Simulation summary

Task: estimate the rVV10 result for Pb2SeS (P4mm).
Answer: V/N 29.0 Å³/atom

Task: estimate the MACE-MPA-0 (machine-learned potential) result for RbZnCdBO₃Cl₂ (R3).
Answer: V/N 24.0 Å³/atom

Task: estimate the r²SCAN result for ordered Sc₂Te₂.₅S₀.₅ (P-1).
Answer: V/N 28.4 Å³/atom

Task: estimate the r²SCAN result for GeC (Imm2).
Answer: V/N 12.2 Å³/atom

Q: What does PET-OMat-S (machine-learned potential) give for ordered InP₀.₈Sb₀.₂ (I-4m2)?
A: The V/N is 28.3 Å³/atom.

Task: estimate the r2SCAN+D3(BJ) result for HfAs₂O₆F₂ (P-3m1).
Answer: V/N 14.7 Å³/atom

Task: estimate the r²SCAN result for V₆CN₂ (P312).
Answer: V/N 10.5 Å³/atom

Task: estimate the r²SCAN result for BaAg3Ga (I4mm).
Answer: V/N 24.1 Å³/atom

Task: estimate the SevenNet-l3i5 (machine-learned potential) result for Cd₂GeTe₄ (I-4).
Answer: V/N 34.7 Å³/atom

As measured, unstrained SiC (R3m) has a volume of 10.33 Å³/atom (diffraction).
Task: estimate the GGA-PBEsol result for silicon carbide (SiC) (P4₂/mnm) (-2% uniaxial strain along [100]).
Answer: V/N 10.7 Å³/atom

Q: What does HISS+SOC give for Cu2Ni3Sn2 (R-3m)?
A: The V/N is 13.7 Å³/atom.

As measured, Cs2Ag2TiS4 (P42/mcm) has a volume of 27.35 Å³/atom (153 K, diffraction).
Task: estimate the r²SCAN result for Cs2Ag2TiS4 (C222).
Answer: V/N 28.3 Å³/atom

Q: What does r²SCAN give for Hg₅S₂Se₂Te (R3m)?
A: The V/N is 29.2 Å³/atom.

Task: estimate the PET-OMat-S (machine-learned potential) result for Au₄Ag₃ (I4/mmm).
Answer: V/N 17.9 Å³/atom

Q: What does EAM (force field) give for Ta₅Cu (Cmmm)?
A: The V/N is 17.1 Å³/atom.

Task: estimate the r²SCAN result for CaPdAl₆ (P4/mmm).
Answer: V/N 19.3 Å³/atom